DFT results

Compound	Symmetry	Case	Method	Volume [Å³/atom]	expt.
ordered Sn₀.₂₅Si₀.₇₅C	P4̄3m, No. 215	at 8 GPa	PBEsol	11.1	-
CrO₃	Ama2, No. 40	-1.2% biaxial strain in the (001) plane	r²SCAN+rVV10	13.5	unstrained CrO3 (Ama2): volume = 14.71 Å³/atom (diffraction)
Pt4CuAl10	I4/mmm	-	PBE	17.3	-
Tl₂CdSe₂O₆	R3̄m, No. 166	-	revTPSS	17.1	-
CsPbI₂Br	Pmmm, No. 47	started as P21/m	PBEsol	43.8	CsPbI2Br (P21/m): volume = 48.16 Å³/atom (295 K, diffraction)
D022 TaAl₃	-	-1% uniaxial strain along [110]	EAM (force field)	16.8	unstrained TaAl3 (I4/mmm): volume = 15.75 Å³/atom (293 K, diffraction)
δ-WN	P6̄m2, No. 187	-	r2SCAN	10.2	volume = 10.23 Å³/atom (diffraction)
KNaH4N2	Pm	at 3 GPa	r2SCAN	10.3	-
cubic spinel CuRh₂O₄	-	-	PET-OMat-S (machine-learned potential)	11.3	CuRh2O4 (I41/amd): volume = 10.76 Å³/atom (295 K, diffraction)
BiInO₂S	I4mm, No. 107	-	SevenNet-0 (machine-learned potential)	16.7	-
ordered K₀.₇₅Rb₀.₂₅NaSe	P4̄3m, No. 215	-	PET-OMat-S (machine-learned potential)	34.0	-
BaSrCa2Ti4O12	I4/mmm	+2% biaxial strain in the (001) plane	r2SCAN	12.2	-
hexagonal ZnSe	-	-	PBE+D3(BJ)	22.6	volume = 22.39 Å³/atom (diffraction)
Th₅Sn₃	P6₃/mcm, No. 193	-	PBEsol	29.9	volume = 30.53 Å³/atom (diffraction)
Ge₃Hf₃N₈	P6̄, No. 174	-	PET-OMat-S (machine-learned potential)	14.9	-
A-type Pr2O3	P-3m1	-3% uniaxial strain along [1-100]	SevenNet-l3i5 (machine-learned potential)	16.1	unstrained Pr2O3 (P321): volume = 15.40 Å³/atom (diffraction)
Ba₂Si	Pnma, No. 62	-	PET-OMAD-S (machine-learned potential)	36.2	-
ordered GeSe₀.₅S₀.₅	P4/mmm, No. 123	-	PBEsol	20.3	-
ordered NiCl₁.₅Br₀.₅	C2/m, No. 12	+1% biaxial strain in the (001) plane	rev-vdW-DF2	20.8	-
face-centered cubic Hg	-	-	MACE-MPA-0 (machine-learned potential)	30.0	Hg (P21/c): volume = 45.13 Å³/atom (diffraction)
ordered Ge₀.₇₅Sn₀.₂₅S₀.₅Te₀.₅	P4/mmm, No. 123	at 0.5 GPa	PBEsol	24.0	-
Fe₃Pt₂Co₃	P4̄m2, No. 115	-	PET-OMat-S (machine-learned potential)	12.6	-
ZnInAlO4	Imma	-	PET-OMAD-S (machine-learned potential)	11.1	-
Bi₂Cr₄O₁₁	C2/m, No. 12	-	PBE+U	11.9	-